Simulation summary

Task: estimate the RPBE on rescaled r2SCAN geometries result for F trapped at a vacancy of Al in TiAlN2 (space group I41/amd) (F next to 1 Al and 2 Ti and 4 N, one Ti atom moved from its own site to a site of Al, including the vacancy's formation, F taken from HF with release of H2, removed Al referred to the pure element) (remark: not checked against measurements).
Answer: heat of solution without zero-point correction 4.44 eV and zero-point-corrected dissolution energy (zero-point term from r²SCAN) 4.41 eV

Q: What does rev-vdW-DF2//r2SCAN+rVV10 give for the reaction N-H* + AlHMe2 → N-AlHMe* + CH4 (AlHMe2 = hydridodimethylaluminium) on amorphous Si3N4 with 4.3 NH2 and 4.3 NH per nm² (1.16 nm² cell) (remark: not checked against measurements; its edge-sharing tetrahedra may be unusually reactive; one patch of a glass that a learned potential made; the slab has a lower form)?
A: The energy change of reaction from isolated reactants to adsorbed products is -2.01 eV, the reaction energy from the separated reactants to the separated products is -1.84 eV and the desorption energy E_des of the gas-phase product is 0.17 eV.

Q: What does r2SCAN+rVV10 give for a freestanding (111)-oriented HfO2 thin film 8 cation layers thick, cut from the ferroelectric orthorhombic Pca2_1 phase (polarization along c, 1 F⁻ adsorbed on the positive surface and 1 O replaced by F on the negative surface per 45 Å² cell) (remark: not checked against measurements)?
A: The mean M–(μ_4-O) bond distance on the face with positive bound charge is 2.17 Å and the ⟨q_Bader⟩ of O_4c at the positive polar surface is -1.35 e.

Q: What does RPBE give for an O vacancy near the interface of amorphous HfO2 on amorphous SiO2 (model 2) (1.2 Å into the amorphous SiO2 from interface 1, total charge 0, reaction: Si-Si + a free H atom → Si• + H-Si, or a bridge of H) (remark: one path at one site in one model; not checked against measurements)?
A: The energy of the initial state relative to the neutral site alone and a free H atom is 0.10 eV, the energy of the transition state relative to the neutral site alone and a free H atom is 0.25 eV and the energy of the final state relative to the neutral site alone and a free H atom is -0.41 eV.

Task: estimate the HSE06 (relaxed in HSE06) result for O interstitial in 3:2:1 (In:Ga:Zn) amorphous In-Ga-Zn oxide (site that at defect charge 0 hosts a peroxo group, with two O–In bonds of 2.12 and 2.18 Å from one O and two of 2.19 and 2.25 Å from the other) (remark: a learned potential made the glass; not checked against measurements, and a related check on crystals missed; one site in one model; includes a lasting rearrangement of the glass).
Answer: effective electron–electron correlation energy U -0.73 eV

Task: estimate the HSE06 result for an ordinary carbon-carbon bond near the boundary between SiO2 and the polar faces of the 4H polytype of SiC (model 4) (1.1 Å into the 4H-SiC from interface 1, the Si face, (0001), of 4H-SiC against SiO2, at a site bonded to 1 C + 3 Si) (remark: one site in one model; one charge is only metastable; this method missed its lab check).
Answer: (0/-2) charge transition level above the VBM of amorphous SiO2 6.55 eV, (0/-2) charge transition level below the CBM of amorphous SiO2 0.92 eV, thermodynamic transition level ε(-1/-2) relative to the 4H-SiC valence band maximum 3.71 eV, -1/-2 transition level below the CBM of 4H-SiC -0.58 eV, (-1/-2) charge transition level above the VBM of amorphous SiO2 6.23 eV and (-1/-2) charge transition level below the CBM of amorphous SiO2 1.24 eV

Task: estimate the transition-state theory on ωB97M-V//r2SCAN+rVV10 result for the reaction O-H* + Ru(EtCp)2 → O-Ru(EtCp)* + EtCpH (Ru(EtCp)2 = bis(ethylcyclopentadienyl)ruthenium) at a full inhibitor layer of trimethoxy(propyl)silane (bound by Si(nPr)(OMe)3 + H* → SiC5H13O2* + CH4O; 2.3 per nm²) on hydroxylated m-ZrO2(-111) surface (4.5 bridging OH/nm²) (10 Pa gas pressure, 1.33 nm² cell) (remark: not checked against measurements; from a constrained structure, not a true saddle; the final products' energy is unknown; with estimated vibrations).
Answer: log10 of the net rate per site in s⁻¹ at 150 °C, ignoring competing reactions -48.5, log10 of the net rate per site in s⁻¹ at 250 °C, ignoring competing reactions -39.6 and log10 of the net rate per site in s⁻¹ at 350 °C, ignoring competing reactions -33.5

Q: What does B2GP-PLYP-D3(BJ)//ωB97X-D3(BJ) give for the gas-phase electron-impact dissociative ionization SiH2FBr + e⁻ → F⁺ + SiH2Br + 2e⁻ (remark: not checked against measurements)?
A: The 0 K thermochemical threshold energy is 23.83 eV.

Q: What does r2SCAN give for Hf-substituted InGaZnO4 (R3m, 11.1% of the Ga sublattice, 1.4×10²¹ cm⁻³) (crystal with layered Ga/Zn ordering, ordered array of neutral dopants, undoped r2SCAN cell) (remark: not checked against measurements)?
A: The mean Δa/a0 (free cell) is 0.582 %, the fractional change in the c lattice constant if the supercell were relaxed is 0.545 %, the strain normal to the c axis if the cell were allowed to relax is 0.601 %, the (Δa/a)/N_dopant is 4.27 Å3 and the calculated band gap change due to dopant-induced lattice strain alone is -0.066 eV.

Q: What does rev-vdW-DF2 give for CN adlayer on Al-terminated Al3Ti(110) (cell cross-section 1.4 nm^2) (remark: not checked against measurements; the surface itself rearranges; at best metastable in rev-vdW-DF2; may be far too high, as forms that rebuild the surface were set aside)?
A: The coverage-dependent average formation energy per adsorbate, θ = 10.0 nm⁻², relative to CH4, NH3 and H2 in the gas phase is 2.16 eV.

Task: estimate the r2SCAN result for RhGe4 (space group #152).
Answer: lattice parameter a 6.213 Å and lattice constant c 7.832 Å
When it is measured, a = 6.191, c = 7.808 Å (290 K, X-ray diffraction).

Task: estimate the transition-state theory on PBEsol with r2SCAN+rVV10's prefactor result for a lone W adatom on the Ni-alloyed Ru(0001) surface, with Ni in 25% of top-layer sites (remark: not checked against measurements; the added element's arrangement is assumed).
Answer: rate constant k_hop(25 °C) per path, easiest direction 0.026 s⁻¹, rate constant k_hop(100 °C) per path, easiest direction 17 s⁻¹, rate constant k_hop(250 °C) per path, easiest direction 27000 s⁻¹ and rate constant k_hop(400 °C) per path, easiest direction 1.6e+06 s⁻¹

Q: What does transition-state theory on optB88-vdW//r2SCAN+rVV10 give for the reaction O-H* + SiMe3(NMe2) → O-SiMe3* + HNMe2 (SiMe3(NMe2) = (dimethylamino)trimethylsilane) on TiN(111), with a full layer of O in the places of the next N, and H on one O in three (0.93 nm² cell, gas at 10 Pa) (remark: r2SCAN+rVV10 missed its lab check on sticking probabilities; a higher saddle may lie on the way)?
A: The log10 of the net rate per site in s⁻¹ at 150 °C, ignoring competing reactions is -8.7, the log10 of the net rate per site in s⁻¹ at 250 °C, ignoring competing reactions is -7.0, the log10 of the net rate per site in s⁻¹ at 350 °C, ignoring competing reactions is -6.6 and the log10 of the net rate per site in s⁻¹ at 450 °C, ignoring competing reactions is -6.2.

Q: What does PW6B95-D3(BJ)//ωB97X-D3(BJ) give for the gas-phase reaction HfI4 + SiH3NHSiH3 → Hf(N(SiH3)2)I3 + HI (second reactant: a molecular model of an imide bridge; surface modeled: silicon nitride) (remark: not checked against measurements; the new group bends back onto the metal, which a surface may not allow)?
A: The 298 K reaction enthalpy is 34.8 kJ mol⁻¹.

Task: estimate the rev-vdW-DF2 result for an ordered monolayer of the carboxylic acid C13H26O2 (R-COOH → RCOO* + ½ H2, R = dodecyl) on bare Ta(110) substrate (3.72 molecules per square nanometre, with 2 in the computational cell) (remark: not checked against measurements; a carboxylate has bent over, and binds through its carbon too).
Answer: monolayer formation energy per molecule from the uncoated substrate and the vapor (negative values favorable) -4.26 eV and monolayer formation energy per unit area from the uncoated surface and the gas (negative if favourable) -15.9 eV/nm²

Task: estimate the HSE06 ΔSCF on r2SCAN+rVV10 geometries result for an O atom (bonded to C, and to Al of the surface) of intact adsorbed EtCOOH on bare α-Al2O3(0001) (coverage 0.73 per nm²) (remark: not checked against measurements; at best metastable, as a reacted form is lower; less sure, as electrons probably drifted into a level that the hole pulls down).
Answer: core-level O 1s binding-energy shift (relative to O bonded to C in gaseous EtCOOH) 1.36 eV

Task: estimate the a collision-limit estimate on PBE0-D3(BJ) result for the gas-phase reaction Sc(SiMe3)Cl2 → ScCl2 + SiMe3 (remark: not checked against measurements).
Answer: log10 of the upper-bound first-order rate constant (s⁻¹) in the high-pressure limit at 200 °C -5.0, log10 of the upper-bound first-order rate constant (s⁻¹) in the high-pressure limit at 300 °C -0.9 and log10 of the upper-bound first-order rate constant (s⁻¹) in the high-pressure limit at 400 °C 1.9

Task: estimate the ωB97M-V//r2SCAN+rVV10 result for the reaction Hf* + 4 F* + 4 Si(CH3)3(OCH3)(g) → Hf vacancy + Hf(OCH3)4(g) + 4 SiF(CH3)3(g) at a top Hf atom (originally bonded to 6 F) on (100) surface of HfF4 (1.52 nm^2 surface supercell) (remark: r2SCAN+rVV10 missed its lab check on which materials etch).
Answer: overall reaction energy, normalised to the number of atoms removed 3.40 eV

Q: What does r2SCAN give for C in an interstitial position paired with H in an interstitial position in Si (charge +1, Cs symmetry, local vibrational mode: the highest of 7, mainly a stretch of C-H)?
A: The ν_harm is 2956 cm⁻¹, the harmonic frequency calculated in the 64-atom host supercell with one k-point is 2983 cm⁻¹, the wavenumber ν̃ in the harmonic approximation for ²H on the defect's H site is 2167 cm⁻¹ and the harmonic wavenumber ν̃ with the defect's carbon-12 atom replaced by carbon-13 is 2947 cm⁻¹.

Task: estimate the RPBE//rev-vdW-DF2 result for the surface dissociation step NHNH(ad) → 2 NH(ad) on molybdenum(111) (remark: not checked against measurements).
Answer: ΔE of reaction with adsorbates at infinite separation -1.69 eV

Task: estimate the PBEsol (partly with r2SCAN force constants) + T-matrix and Boltzmann transport result for a Hf-for-Mg substitution in MgO (q = +2, without phonon-carrier scattering) (remark: the same calculation in r2SCAN missed its lab check on dopants that give free carriers; the defect's scattering is probably a little low).
Answer: lattice thermal conductivity (LTC) with 1 × 10^17 defects/cm^3 at T = 300 K 54.2 W/m·K, lattice thermal conductivity κL (300 K, 1e18 defects/cm³) 53.8 W/m·K, 300 K lattice thermal conductivity at a defect density of 1E19 cm-3 50.6 W/m·K, 300 K lattice thermal conductivity at a defect density of 1E20 cm-3 35.5 W/m·K and lattice thermal conductivity κL (300 K, 1e21 defects/cm³) 12.9 W/m·K

Task: estimate the PBEsol in Quantum ESPRESSO on VASP's geometries result for an NbOI2-type monolayer of NbOBr2 (at +2% biaxial strain, relaxed from a polar start) (remark: not checked against measurements).
Answer: in-plane electric polarisation (P_2D) 181 pC/m

Q: What does transition-state theory on HSE06-D3(BJ)//r2SCAN+rVV10 give for the reaction O-H* + RuO4 → O-RuO3(OH)* at a full inhibitor layer of benzotriazole (bound by benzotriazole + OH* → C6H4N3* + H2O; 2.1 per nm²) on amorphous SiO2 with 4.1 OH per 100 Å² of surface (10 Pa gas pressure, 1.45 nm² cell) (remark: not checked against measurements; its electronic state is in doubt; one patch of a glass that a learned potential made; the product can fall back, so it assumes a further step that takes 1 s; the slab has a lower form; with estimated vibrations)?
A: The log10 of the net rate per site in s⁻¹ at 150 °C, ignoring competing reactions is -23.7, the log10 of the net rate per site in s⁻¹ at 250 °C, ignoring competing reactions is -21.5 and the log10 of the net rate per site in s⁻¹ at 350 °C, ignoring competing reactions is -20.0.

Task: estimate the PBE0-D3(BJ)/SMD//B3LYP-D4 result for the aqueous cleavage of the Si-O bond of Si(OH)2-O in the ring Si(OH)2O(Si(OH)2O)3 (a cluster model of SiO2) by acid hydrolysis with H3O⁺ (3 extra explicit H2O, [etchant] = 1 M, associative alternative to the lowest pathway found) (remark: this method missed its lab check; probably too high, as the hydronium must stay beside the bond).
Answer: free energy of activation ΔG_act (25 °C, max. rise from reactants or any prior minimum) 83.2 kJ mol⁻¹